Simulation summary

| Formula | Space group | System | Theory | Result | experiment |
|---|---|---|---|---|---|
| hexagonal Pd2Ni7 | P-62m, hexagonal | - | WC | density of states N(E) averaged over approximately EF ± 0.2 eV 1.873 states/eV per atom; spin polarization P close to the Fermi level -79.02 %; largest on-site spin moment 0.763 μB | - |
| rhombohedral cadmium metasilicate | R-3, rhombohedral | keeping the ZnSiO3 lattice | HSE06 | calculated energy band gap 5.5 eV | unstrained CdSiO3 (P21/c): band gap 5.1 eV (powder, 10 K, synchrotron UV-VUV luminescence excitation edge) |
| orthorhombic AlGaSc3Sb5 | Imm2, orthorhombic | - | OFR2 | hole effective mass (harmonic mean over directions) 0.780 m0 | - |
| Fe3Ni4Si | I4/mmm | - | PBEsol | volume per atom 11 Å³/atom | - |